First-principles data

Compound, Symmetry, System, Theory, Remark, Result, lab value
WTiMo2Te8, P3m1, -, r2SCAN, doubtful: it includes the strain energy of another functional's geometry, formation energy -0.3 eV/atom, -
rutile-type IrO2, -, -, r2SCAN, -, density of states within about 0.2 eV of the Fermi level 0.473 states/eV per atom, -
theta-Al2O3, -, -, rigid-ion Morse (force field), -, volume 9 Å³/atom, volume 9.37 Å³/atom (diffraction)
HfTa3O8, "R-3, #148", -, r2SCAN, -, calculated band gap 0.0 eV, -
ordered Ge1.5Sn1.5N4, "P-6, #174", -, PET-OMAD-S (machine-learned potential), -, formation energy 0.0 eV/atom, -
WO3, "Pm-3m, #221", biaxially strained by +1.5% in the (001) plane, PBEsol, -, volume 14 Å³/atom, unstrained WO3 (P21/c): volume 13.24 Å³/atom (diffraction)
LuSi2TaO8, "I-4m2, #119", -, MACE-MPA-0 (machine-learned potential), -, shear modulus (Hill average) 98.60 GPa; Young's modulus (Hill average) 255.4 GPa; elastic constant C11 388.6 GPa; elastic constant C12 70.57 GPa; elastic constant C13 129.0 GPa; elastic constant C33 453.6 GPa, -
Sr2RuNbO6, "P4/mmm, #123", -, PBEsol, doubtful, net magnetic moment 0.1 μB/atom, -
Zr2FePt3, "R-3m, #166", -, MACE-MPA-0 (machine-learned potential), -, bulk modulus 198 GPa, -
Fe3NiB2, Cmcm, +1% biaxial strain in the (001) plane, r2SCAN, -, volume 9 Å³/atom, -
WVSeTe3, "P3m1, #156", at the lattice parameters of WMoSeTe3, PBE, -, largest spin moment on one atom 0.822 μB, -
CdTiPAs, "R3m, #160", biaxially strained by -1% in the (0001) plane, PBEsol, -, strain normal to the (0001) plane 1.533 %, -